crystal	symmetry	case	method	remark	result	experimental value
Ge2 S5 Y2	P-3m1, trigonal	-	r²SCAN+rVV10	-	lowest ω_opt(Γ) (< 0 if imaginary) -97.30 cm⁻¹	-
As2 Ba1 Pt1	Cmcm, orthorhombic	-	SevenNet-l3i5 (machine-learned potential)	-	formation energy per atom -0.87 eV atom⁻¹	-
omega-Nb	-	-1.5% uniaxial strain along [1-100]	EAM (force field)	-	average volume per atom 18.5 A^3/atom	unstrained Nb (Im-3m): volume 18.56 Å³/atom (diffraction)
Mg2YBiO6	R3	-	r²SCAN	doubtful	harmonic average of the effective mass of holes over crystal directions 3.691 m0	-
Cs2KCuF6	Fm-3m	-1.6% biaxial strain in the (111) plane	HSE06	-	average volume per atom 18.1 A^3/atom	-
Li2 N2 Ti1	P-3m1, trigonal	+1.2% uniaxial strain along [1-100]	PBEsol	doubtful: two programs disagree under PBEsol	static εr 134.5	-
Ag2 Ge1 S3	Cc, monoclinic	-	LDA	doubtful: it includes the strain energy of another functional's geometry	formation energy per atom -0.24 eV atom⁻¹	Ag2 Ge1 S3 (Cmc21): formation enthalpy -198 kJ/mol, or -0.342 eV/atom (298 K, EMF)
AgCoSe2	C2/m	-	PBEsol	-	average volume per atom 19.3 A^3/atom	-